Calculated properties

DFT (PBE) predicts that Li2MgAg [Pmma] (2 + 2 superlattice) has a density of states within about 0.4 eV of the Fermi level of 0.358 states/eV per atom. DFT (PBEsol) predicts that BaSrTi2O6 [P4/mmm] (1 + 1 superlattice) has a calculated band gap of 1.83 eV. Experimentally, Ba0.5Sr0.5TiO3 (alloy, Pm-3m) has an optical gap of 3.2 eV (film, spin-coated at 8000 rpm on Si, annealed at 850 C, Tauc plot from reflectance). PET-OMat-S (machine-learned potential) gives BAlSbAs [Pm] (m/n superlattice, m = 3, n = 3) a formation energy of 0.19 eV/atom. DFT-LDA gives SnGeS2Se2 [P3m1] (1 + 1 superlattice) a volume of 21.3 Å³/atom. DFT (r2SCAN) gives ZrTiMo$_{2}$N$_{4}$ [Pmm2] (m/n superlattice, m = 1, n = 1) a density of states within about 0.4 eV of the Fermi level of 0.491 states/eV per atom. LAK gives VTaC2 [R-3m] a density of states within about 0.4 eV of the Fermi level of 0.403 states/eV per atom. r²SCAN+rVV10 gives LiInAu$_{2}$B$_{4}$C$_{4}$ [P$\bar{3}$m1] (m/n superlattice, m = 2, n = 2) a formation energy of 0.22 eV/atom. DFT (PBE) predicts that a sheet of SnSeTe (two layers, turned 180°, Te over Te) (remark: doubtful) has a work function of 5.53 eV. DFT-LDA gives a free-standing 2D crystal of In$_{2}$SeS (two monolayers stacked with a 180° twist, sulfur above indium) a calculated smallest direct gap of 1.089 eV. PBE+D3 gives K$_{2}$TlInO$_{2}$Se$_{2}$ [Pmm2] (m/n superlattice, m = 2, n = 2) a volume of 27.1 Å³/atom. DFT-LDA predicts that Li$_{2}$AgBi [F$\bar{4}$3m] has a density of states within about 0.4 eV of the Fermi level of 0.096 states/eV per atom. PBE+D3(BJ) predicts that PtPdTe$_{2}$S$_{2}$ [Pm] has a density of states within about 0.4 eV of the Fermi level of 0.349 states/eV per atom. DFT-LDA gives a free-standing 2D crystal of IrO$_{2}$ (bilayer, one layer rotated by 180°, O over deeper-lying O) a density of states within about 0.2 eV of the Fermi level of 0.823 states/eV per atom and a binding energy of the two layers of 0.488 J/m². PET-OMat-S (machine-learned potential) gives CoNiGeSi [Pm] (1 + 1 superlattice) a volume of 12.7 Å³/atom. DFT (PBE) predicts that a free-standing 2D crystal of VTe$_{2}$ (bilayer, parallel stacking, Te above a hollow site) has a work function of 4.83 eV. PET-OMat-S+D3(BJ) (machine-learned potential) predicts that hexagonal La$_{2}$O$_{3}$ has a volume of 16.2 Å³/atom. In experiments on La2O3 (Ia-3), the volume is 18.62 Å³/atom (diffraction). DFT (PBE) gives tausonite (SrTiO$_{3}$) (remark: doubtful) a hole mass (harmonic mean over directions) of 1.140 m_e. DFT (PBE) predicts that SrCaNCl [R3m] has a formation energy of -1.49 eV/atom. DFT (PBEsol) gives CdZnTe$_{2}$ [P3m1] a formation energy of -0.36 eV/atom. HSEsol gives a free-standing 2D crystal of SbGaSe$_{2}$S (remark: doubtful) an ionization energy of 5.80 eV. DFT (PBEsol) predicts that Li2CuHgSb2 [P3m1] (2 + 2 superlattice) has a density of states within about 0.4 eV of the Fermi level of 0.288 states/eV per atom. DFT (r2SCAN) gives YTaSiGe [Pc] (m/n superlattice, m = 2, n = 2) a formation energy of -0.48 eV/atom. PBE+D3 gives a free-standing 2D crystal of SbBiSeTe$_{2}$ an ionization energy of 5.27 eV. DFT (PBEsol) predicts that Pb$_{2}$HfTiN$_{4}$ [Pmc2$_{1}$] (m/n superlattice, m = 2, n = 2) has a volume of 16.7 Å³/atom. DFT (r2SCAN) gives a free-standing 2D crystal of Bi$_{2}$SeTe$_{2}$ (bilayer, parallel stacking, Te over Se) an electron affinity of 4.50 eV. r²SCAN+rVV10 gives a free-standing 2D crystal of WSe$_{2}$ a calculated smallest direct gap of 1.792 eV. DFT (PBE) predicts that HfZrN$_{2}$ [C2/m] has a density of states within about 0.4 eV of the Fermi level of 0.307 states/eV per atom. PET-MAD-S 1.6 (machine-learned potential) gives InAl$_{2}$N$_{3}$ [Imm2] a formation energy of -1.10 eV/atom. DFT (PBEsol) gives TaNbAsP [Pmm2] (m/n superlattice, m = 4, n = 4) a volume of 16.3 Å³/atom. DFT (PBE) predicts that antifluorite Mg$_{2}$Ge [Fm$\bar{3}$m] has a volume of 23.0 Å³/atom. MACE-MPA-0 (machine-learned potential) predicts that MoWGe$_{2}$Si$_{2}$ [Amm2] (m/n superlattice, m = 1, n = 1) has a formation energy of -0.22 eV/atom. MACE-MPA-0 (machine-learned potential) predicts that Mg3AsP [P3m1] (1 + 1 superlattice) has a volume of 20.7 Å³/atom.